First-principles data

C10H10Cl2HgN6O2 (space group #2), at 1.5 GPa / PET-OMAD-S+D3(BJ) (machine-learned potential) / volume: 9.7 Å³/atom; vs lab value: C10H10Cl2HgN6O2 (P-1) at ambient pressure: volume = 11.54 Å³/atom (298 K, diffraction)
TaMoFe4 (space group P-3m1) / EAM (force field) / volume: 13.1 Å³/atom
Sc5AlN6 (space group #123) / PBEsol / volume: 10.8 Å³/atom
SrGaAlS4 (space group #125) / HSE06 / volume: 23.9 Å³/atom
KCoC4O4 (space group I-4) / r²SCAN / volume: 16.6 Å³/atom; vs lab value: KCoC4O4 (C2/c): volume = 17.84 Å³/atom (diffraction)
CoPd2Cu4 (space group R3m) / PBEsol / volume: 12.3 Å³/atom
Ru5RhPt2 (space group #156), +0.75% uniaxial strain along [11-20] / PBEsol / volume: 13.8 Å³/atom
Pt5PbP (space group #123), -2.4% biaxial strain in the (110) plane / HSE06 / volume: 15.8 Å³/atom
Fe14AlGe (space group Cmmm) / r²SCAN (remark: doubtful) / volume: 12.0 Å³/atom
Cs2AuAs (space group Cmcm) / SG4 / volume: 35.2 Å³/atom
C20H14N4 (space group P-1) / rVV10 (remark: doubtful: the cell isn't fully relaxed) / volume: 9.6 Å³/atom; vs lab value: volume = 10.10 Å³/atom (150 K, diffraction)
CaCdC2O6 (space group #148) / PBEsol / volume: 11.8 Å³/atom